Compound	Symmetry	System	measured	Theory	Result
BaPt3Cu2	P6/mmm	-	-	HSE06	lowest q = 0 optical phonon frequency ν_opt (minus sign if imaginary) 65.04 cm^-1
Mg2AgAu3Cd10	Cm	-	-	GGA-PBEsol	cell volume per atom 19.6 A^3/atom
ilmenite-type lithium niobate	R-3	+2.25% uniaxial strain along [1-100]	unstrained LiNbO3 (R-3): a = 5.212, c = 14.356 Å (powder, Powder X-ray Rietveld refinement); unstrained LiNbO3 (R3c): density 4700 kg/m³ (single crystal, trigonal 3m)	HSE06	c lattice constant 14.27 Å; density 4.372 g/cc; average nearest-neighbor distance 1.922 Å; minimum first-shell distance around Nb 1.868 Å; distance from niobium to the furthest atom in its first coordination sphere 2.136 Å; mean lateral strain ε_lat -0.609 %
CIN	Pmmn	at 1.5 GPa	-	r2SCAN+D3(BJ)	theoretical lowest direct bandgap 4.104 eV
CaLaPd2Si4	Amm2	-	-	PET-OMat-S (machine-learned potential)	bulk elastic modulus 94 GPa
Ta5WCo4	P4/mmm	-	-	r²SCAN	heat of formation 0.02 eV atom⁻¹
Zn8Sn	I4/mmm	-	-	GGA-PBEsol	lowest q = 0 optical phonon frequency ν_opt (minus sign if imaginary) 27.40 cm^-1
CuBSi4N4	P-43m	-	-	r²SCAN	cell volume per atom 24.6 A^3/atom